Q: What does HSEsol give for ScZrRh2 [#225]?
A: The density of states within about 0.2 eV of the Fermi level is 0.643 states/eV per atom and the mean Fermi velocity is 5.026 10⁵ m/s.

Q: What does PET-OMat-S (machine-learned potential) give for Fe2CoNi5 [#65]?
A: The formation energy is -0.1 eV/atom.

Task: estimate the SevenNet-0 (machine-learned potential) result for Mo2CoNi [#139].
Answer: formation energy 0.0 eV/atom

Q: What does PET-OMat-S (machine-learned potential) give for YAlN2 [#33]?
A: The shear modulus (Hill average) is 54.47 GPa, the Young's modulus (Hill average) is 145.0 GPa, the Poisson's ratio (Hill average) is 0.331, the longitudinal speed of sound in a polycrystal is 7.091 km/s, the transverse speed of sound in a polycrystal is 3.562 km/s and the elastic Debye temperature is 494.4 K.

Q: What does LDA give for a neutral vanadium self-interstitial in SrHfV2O8 [#164] (36-atom supercell, referenced to the pure elements) (remark: doubtful: it includes the strain energy of another functional's geometry)?
A: The formation energy is 2.2 eV.

Task: estimate the rVV10 result for AuAlClBr3 [#1].
Answer: formation energy -1.0 eV/atom

Task: estimate the HISS result for the (10-10) surface plane of Mn5Ir [#189] (11.3 Å thick).
Answer: work function 4.5 eV

Q: What does rVV10 give for a neutral Ge monovacancy (site 2 of 3) in Ge3BiGaTe6 [#8] (supercell of 33 atoms)?
A: The density of states within about 0.4 eV of the Fermi level is 0.418 states/eV per atom.

Q: What does PBEsol give for the (110) surface of RbCuC2 [P4/mmm] (12.6 Å film)?
A: The electron affinity is 2.8 eV.

Q: What does HSE06 give for an In substitutional on Ge in ordered Sn0.4Ge0.2Si0.4 [#12] (1-in-6 replacement) (remark: doubtful: the cell isn't fully relaxed)?
A: The substitution energy is 0.8 eV.

Task: estimate the TM result for the (100) surface plane of Sr2Pd2Ag [#127] (14.8 Å thick).
Answer: work function 2.4 eV

Task: estimate the SG4 result for Hf5Fe4Cu [#123].
Answer: theoretical band gap 0.0 eV

Task: estimate the r2SCAN result for a substitutional B impurity in hexagonal-diamond Ge [#194] (1-in-48 replacement) (remark: doubtful).
Answer: substitution energy 0.7 eV

Task: estimate the r²SCAN-L result for a neutral O monovacancy (4-fold site) in SrTa2Nb2O6 [#123] (supercell of 33 atoms).
Answer: density of states within about 0.4 eV of the Fermi level 0.326 states/eV per atom

Q: What does AM05 give for the (001) surface plane of Au3CuGa2 [#59] (10.8 Å thick) (remark: doubtful: it includes the strain energy of another functional's geometry)?
A: The surface energy is 1.3 J/m2.

Q: What does WC give for the (110) surface of Ca2ZnGa6 [C2/m] (15.1 Å film)?
A: The density of states within about 0.2 eV of the Fermi level is 0.357 states/eV per atom.

Q: What does PBEsol give for the (10-10) surface plane of ZrCu2Ga [#194] (10.8 Å thick)?
A: The surface energy is 2.3 J/m2.

Q: What does r2SCAN give for BaSr2Fe2PbO9 [#164]?
A: The volume is 13 Å³/atom.

Task: estimate the r2SCAN result for a neutral O monovacancy (site 2 of 4) in La3TiAl2O9 [#65] (supercell of 30 atoms).
Answer: mean outward shift of the defect site's first shell of neighbours -0.067 Å and largest shift of a host atom 0.202 Å

Task: estimate the r2SCAN result for a neutral Cu monovacancy (site 2 of 3) in Pd3Cu5 [#65] (Cu-rich case, periodic cell with 32 atoms).
Answer: formation energy 1.2 eV

Task: estimate the r²SCAN-L result for an In substitutional on Al (site 1 of 3) in Cu4ZnAl3 [#51] (1-in-12 replacement) (remark: doubtful: it includes the strain energy of another functional's geometry).
Answer: substitution energy 0.9 eV

Q: What does HSE06 give for Ga substituting for Al (12-fold site) in Co5Al6 [C2/m] (1 in 18)?
A: The substitution energy is 0.5 eV.

Q: What does HSE06 give for Sn4Ge4TeSSe6 [Pm]?
A: The theoretical band gap is 0.4 eV.

Task: estimate the HSE06 result for the (001) surface plane of V2TiO5 [#63] (14.6 Å thick).
Answer: ionization potential 4.8 eV

Task: estimate the PBEsol result for Hf2AlN [#166].
Answer: bulk modulus 158 GPa

Q: What does AM05 give for a neutral La monovacancy in MgLa2Si2 [#127] (supercell of 30 atoms)?
A: The density of states within about 0.4 eV of the Fermi level is 0.570 states/eV per atom.

Task: estimate the optB88-vdW result for the (010) surface plane of orthorhombic WP (9.7 Å thick).
Answer: work function 4.8 eV

Task: estimate the r2SCAN result for a Pd substitutional on Pt in TiNb2Pt [#131] (1-in-8 replacement).
Answer: lattice constant a 5.131 Å, lattice constant c 5.122 Å, mean distance from the doped site to its 12 nearest neighbours 2.875 Å and change in volume per atom 0.059 %

Task: estimate the rev-vdW-DF2 result for gamma′-Ni3Al [Pm-3m].
Answer: density of states within about 0.4 eV of the Fermi level 0.960 states/eV per atom, spin polarisation near the Fermi level -22.62 % and largest spin moment on one atom 0.237 μB
Experimentally, it has an ordered moment of 0.075 μB (cubic Cu3Au type (L1_2), for Ni, magnetisation).

Q: What does r²SCAN+SOC give for the (001) surface plane of Pd8GaGe2 [#71] (5.8 Å thick)?
A: The work function is 5.0 eV.

Q: What does r2SCAN give for Pt2Cu3Al2 [#160]?
A: The density of states within about 0.2 eV of the Fermi level is 0.413 states/eV per atom.

Task: estimate the r2SCAN result for the (101) surface plane of Zn2GeTe4 [#121] (5.3 Å thick).
Answer: ionization potential 5.5 eV